Simulation summary

As measured, GaAs (zincblende, F-43m) has a band gap of 1.42 eV (300 K, spectroscopic ellipsometry). When wurtzite gallium arsenide is calculated with GW (G₀W₀@PBE), the calculated minimum direct band gap is 1.336 eV.
When monoclinic ordered Si0.5Ge0.5 in Pm, monoclinic ((001)-plane biaxial strain: -1%) is calculated with rev-vdW-DF2, the calculated minimum direct band gap is 0.353 eV.
As measured, HfO2 (monoclinic, P21/c) has a smallest direct gap of 5.61 eV (powder, 300 K, diffuse reflectance). When rutile HfO2 in P42/mnm is calculated with r²SCAN, the calculated minimum direct band gap is 4.471 eV.
Measurements on YTaO4 (C2/c) at ambient pressure find an optical gap of 5.0 eV (single crystal, absorption edge from Tauc plots of polarized transmittance). We ran GW (G₀W₀@PBE) on tetragonal yttrium tantalate in P-4m2, tetragonal (at p = 7.5 GPa) and found that its calculated minimum direct band gap is 4.203 eV.
When an ultrathin sheet of ordered W0.5Mo0.5Se2 (biaxial in-plane strain ε = +2.4%) is calculated with HSE06@PBE (remark: doubtful: the step to a band edge, which was taken from another method's bands, may not hold here), the calculated minimum direct band gap is 1.884 eV.
When unstrained In0.5Ga0.5P (alloy, F-43m) is measured, the band gap is 1.9 eV (295 K). When trigonal ordered In0.5Ga0.5P in P3m1, trigonal (under uniaxial strain of -3% in the [1-100] direction, other dimensions fixed) is calculated with GGA-PBE, the calculated minimum direct band gap is 0.583 eV.
Experimentally, unstrained Si3N4 (cubic spinel, Fd-3m) has a band gap of 4.8 eV (powder, soft X-ray absorption and emission spectroscopy). We ran revPBE+D3(BJ) on β-silicon nitride in P63/m, hexagonal (+2.4% biaxial (0001) strain at constant perpendicular cell length) and found that its calculated minimum direct band gap is 4.450 eV.
When SnGeSSe in Pmc21 (+2% biaxial strain in the (001) plane, other dimensions held) is calculated with optB88-vdW, the calculated minimum direct band gap is 1.133 eV.
In experiments on PbCu2O2 (C2/c), the band gap is 1.7 eV (powder, optical measurement). When PbCu2O2 in I41/amd is calculated with MS2, the calculated minimum direct band gap is 0.939 eV.
We ran GGA-PBEsol on YSc2AlN4 in Cm and found that its calculated minimum direct band gap is 1.134 eV.
In the lab, CdSiP2 (I-42d) shows a smallest direct gap of 2.75 eV (chalcopyrite, 300 K, electroreflectance). We ran HSEsol on chalcopyrite cadmium silicon phosphide and found that its calculated minimum direct band gap is 1.913 eV.
Experiment gives unstrained BaTiO3 (tetragonal, P4mm) a smallest direct gap of 3.05 eV (single crystal, 298 K, from k^2 extrapolation, optical absorption edge). We ran DFT-LDA on tetragonal barium titanate in P4mm, tetragonal (+2% uniaxial deformation along [100]) and found that its calculated minimum direct band gap is 2.010 eV.
When trigonal GeTiO4 in P-3m1, trigonal (+2.25% uniaxial deformation along [11-20]) is calculated with PBEsol0, the calculated minimum direct band gap is 5.402 eV.
When monoclinic Mg4ZnCdO6 in Pm, monoclinic ((001)-plane biaxial strain: -1%) is calculated with PBE0, the calculated minimum direct band gap is 4.957 eV.
When rhombohedral ordered Sc0.5Al0.5N in R-3m, rhombohedral (under uniaxial strain of +3% in the [11-20] direction, other dimensions fixed) is calculated with DFT-LDA, the calculated minimum direct band gap is 2.439 eV.
We ran HSE06@PBE on trigonal SnZn2S3 in P3m1, trigonal and found that its calculated minimum direct band gap is 1.589 eV.
We ran r2SCAN+rVV10 on In4Al2B2Sb3As5 in Amm2 (+3.38% shear strain between [100] and [010]) (remark: doubtful: the gap is so narrow that the bands may be crossed or inverted) and found that its calculated minimum direct band gap is 0.053 eV.
When monoclinic ordered Ge0.5Si0.5O2 in P21, monoclinic is calculated with MS2, the calculated minimum direct band gap is 4.507 eV.
We ran GW (G₀W₀@PBE) on tetragonal ordered Hf0.5Zr0.5O2 in P-4m2, tetragonal (-1.6% uniaxial deformation along [110]) and found that its calculated minimum direct band gap is 5.925 eV.
Experiment gives unstrained SnSe2 (P-3m1) a smallest direct gap of 1.62 eV (optical measurement). When 1T-tin diselenide in P-3m1, trigonal (+1.5% uniaxial deformation along [1-100]) is calculated with B3PW91, the calculated minimum direct band gap is 1.679 eV.
When orthorhombic Pb4S2SeTe in Pmm2, orthorhombic is calculated with TASK, the calculated minimum direct band gap is 1.024 eV.
When tetragonal Rb2InAlSe4 in I-42m, tetragonal is calculated with HSE06@PBE, the calculated minimum direct band gap is 3.071 eV.
When an ultrathin sheet of SnGe5O3Se3 is calculated with HSEsol, the calculated minimum direct band gap is 2.383 eV.
We ran optB88-vdW on cubic Cs2AgScCl6 in Fm-3m, cubic and found that its calculated minimum direct band gap is 3.342 eV.
We ran r²SCAN on orthorhombic ordered Sn0.5Si0.5O2 in Ima2, orthorhombic and found that its calculated minimum direct band gap is 3.178 eV.
We ran PBE+D3(BJ) on monoclinic InGa5Se6 in Cm, monoclinic and found that its calculated minimum direct band gap is 0.647 eV.
Experimentally, Ta2O5 (Amm2) has a band gap of 4.0 eV (powder, diffuse reflectance). We ran PBE0@PBE on orthorhombic tantalum pentoxide in Pmm2, orthorhombic and found that its calculated minimum direct band gap is 5.097 eV.
We ran GLLB-SC on alpha-SnCN2H5I3 in Amm2, orthorhombic and found that its calculated minimum direct band gap is 0.993 eV.
When W2MoO9 in Cmmm (+3.38% shear strain between [001] and [100]) is calculated with HSE06@PBE, the calculated minimum direct band gap is 2.610 eV.
Experimentally, unstrained WO3 (P21/c) has a smallest direct gap of 3.5 eV (direct optical gap, photoelectrochemical). We ran HSE06@PBE on WO3 in Cmcm (+1.6% biaxial strain in the (010) plane) and found that its calculated minimum direct band gap is 2.883 eV.
We ran GGA-PBE on monoclinic Sc5AlN6 in Cm, monoclinic (in the Ga5AlN6 lattice) and found that its calculated minimum direct band gap is 1.957 eV.
We ran GGA-PBE on orthorhombic ordered Hf0.75Ti0.25O2 in Cmmm, orthorhombic and found that its calculated minimum direct band gap is 1.729 eV.